Computed values

| Compound | Symmetry | Case | Theory | Remark | Result | expt. |
|---|---|---|---|---|---|---|
| Mg2SiGeO6 | Cm, monoclinic | neutral O vacancy (next to 1 Ge and 2 Mg), 30-atom cell | PBE | - | average nearest-neighbor outward relaxation at the defect site 0.012 angstrom; greatest distance moved by any host atom 0.239 angstrom | - |
| ordered Ge0.625Si0.375 | P1, triclinic | - | HSE06@PBE | - | theoretical widest DOS gap near the Fermi level EF 0.843 eV; theoretical HOMO-LUMO energy gap ΔEHL 0.843 eV | - |
| LaIr3B2 | P6/mmm, hexagonal | La-site Ba, 16.7% Ba | r²SCAN | - | density of states N(E) averaged over approximately EF ± 0.4 eV 0.305 states/eV per atom | - |
| B20 cobalt monosilicide | P213, cubic | neutral O in an interstitial position, 32-atom cell, Si-rich | PBE | doubtful: it includes the strain energy of another functional's geometry | formation energy E_f 2.94 eV | - |
| NbSiC2 | P63mc, hexagonal | - | TPSS | - | density of states N(E) averaged over approximately EF ± 0.4 eV 0.386 states/eV per atom | - |
| BiAs3Al4O12 | R3m, rhombohedral | - | MACE-MPA-0 (machine-learned potential) | - | single-crystal elastic constant C11 241.7 GPa; single-crystal elastic constant C12 103.6 GPa; single-crystal elastic constant C13 16.74 GPa; single-crystal elastic constant C33 147.5 GPa; single-crystal elastic constant C44 5.64 GPa; highest Gamma-point phonon wavenumber of the calculated cell 729.2 cm-1 | - |
| KYS2 | R-3m | (11-20) surface, 6.1 Å film | AM05 | - | theoretical Eg 1.70 eV | KYS2 (R-3m): band gap = 4.01 eV (doped, band edge in photoluminescence excitation) |
| HfSn | - | (11-20) film, about 8 Å thick | PBEsol | - | a-axis lattice constant 5.232 angstrom; unit cell dimension b 5.527 angstrom; average distance from each atom to its closest neighbor 2.964 angstrom; thickness d from the bottommost to the topmost atom 6.504 angstrom | - |
| ZnPS3 | C2/m, monoclinic | sheet, 1 layer | rev-vdW-DF2 | - | cleavage energy 0.29 J m⁻² | - |
| Ti2Sn2S7Se | P3m1 | neutral Ti vacancy (next to 6 S), 36-atom cell | LDA | - | total magnetic moment per cell 0.000 μ_B; maximum local spin moment 0.000 μ_B | - |
| ordered GaAs0.5Sb0.5 | P3m1, trigonal | - | SevenNet-l3i5 (machine-learned potential) | - | average volume per atom 26.7 Å3/atom | - |
| ordered W0.5Mo0.5S2 | C2/m, monoclinic | - | PET-OMat-S (machine-learned potential) | doubtful: it includes the strain energy of another functional's geometry | ΔEf -0.83 eV per atom | - |
| SnO | - | neutral Sn vacancy in a sheet, 36-atom cell, O-rich | PBEsol | doubtful | formation energy E_f 0.60 eV | - |
| rosiaite-type lead metaantimonate | - | neutral Sb vacancy, 27-atom cell, from the pure elements | PBE | - | formation energy E_f 11.72 eV | - |
| CdCl2 | - | Br substituting for Cl in a sheet, 1 in 24 | PET-OMat-S (machine-learned potential) | - | substitutional energy 0.39 eV | - |
| InGa4Al3Sb6As2 | Pm | - | PBEsol | - | energy relative to the composition-weighted average of InGa4Al3As8 and InGa4Al3Sb8 in their Pm forms 15.38 meV per atom | - |
| Al4TeSeS2 | P3m1, trigonal | Al-site Zn (site 3 of 4), 1 in 16 | LDA | doubtful | total magnetic moment per cell 0.000 μ_B; maximum local spin moment 0.000 μ_B | - |
| CoNiSi2 | Pmc21, orthorhombic | (0 1 0) facet, 5.8 Å film | PBEsol | - | specific surface energy 3.31 J m⁻² | - |
| Y2ScAlN4 | R3m, rhombohedral | N-site C (next to 3 Al and 3 Y), 1 in 16 | PBEsol | - | total magnetic moment per cell 0.969 μ_B; maximum local spin moment 0.358 μ_B | - |
| CoPd | P-6m2, hexagonal | (11-20) facet, 5.3 Å film | MACE-MPA-0 (machine-learned potential) | - | specific surface energy 1.64 J m⁻² | - |
| Ga5As2Sb3 | - | (100) film, about 8 Å thick ({110} on the underlying cubic axes) | LDA | - | valence band maximum below the vacuum level 4.89 eV | - |
| zirconium trisulphide (ZrS3) | - | sheet | r2SCAN+rVV10 | - | electron affinity 4.82 eV | - |
| Mn2ZnTe3 | P-3m1, trigonal | - | PBE | - | density of states N(E) averaged over approximately EF ± 0.4 eV 0.515 states/eV per atom; spin polarization near the Fermi level -4.83 %; maximum local spin moment 3.980 μ_B | - |
| TiRuO4 | I41md, tetragonal | (1 1 0) facet, 4.6 Å film | r²SCAN | - | valence band maximum below the vacuum level 6.42 eV | - |
| hafnium(IV) selenide (HfSe2) | P-3m1, trigonal | Se-site Cl, under -0.75% of biaxial strain in the (0001) plane, 1 in 18 | LDA | doubtful: it includes the strain energy of another functional's geometry | substitutional energy -0.89 eV | - |
| 2H-WSSe | - | sheet, 1 layer | PBE | - | theoretical Eg 1.85 eV | WSSe (P3m1): optical gap = 1.84 eV (film, 1 layer, photoluminescence band centre) |
| Bi2SSeTe | R3m, rhombohedral | sheet, 2 layers | PET-OMat-S+D3(BJ) (machine-learned potential) | - | cleavage energy 0.36 J m⁻² | - |
| titanium mononitride (TiN) | - | N-site C, 1 in 16 | r²SCAN | - | density of states N(E) averaged over approximately EF ± 0.4 eV 0.402 states/eV per atom | - |
| PtSeTe | P3m1, trigonal | Te-site Sb, 1 in 9 | PBE | - | density of states N(E) averaged over approximately EF ± 0.4 eV 0.282 states/eV per atom | - |
| Ga2NAs | Pmn21 | - | r²SCAN | - | density of states N(E) averaged over approximately EF ± 0.4 eV 0.071 states/eV per atom | - |
| LaSc | Pmma, orthorhombic | - | vdW-DF-C09 | doubtful: it includes the strain energy of another functional's geometry | mixing energy relative to Sc and La in the P63/mmc structure 35.09 meV per atom | - |
| Ga3AlPAs3 | Cm, monoclinic | - | PET-OMat-S (machine-learned potential) | - | average volume per atom 23.0 Å3/atom | - |